Simulation summary

At the r2SCAN+rVV10 level, Cs2NiTeS2 (P21/m) shows a volume of 32 Å³/atom.

According to HSE06, Ag6GeO8S (I41/amd) has a volume of 15 Å³/atom. Measurements on it find a volume of 14.42 Å³/atom (diffraction).

At the r2SCAN level, Li27O13 (Fm-3m) (treated as non-magnetic) shows a volume of 8 Å³/atom.

At the r2SCAN+rVV10 level, WTa3NS (P4mm) shows a volume of 15 Å³/atom.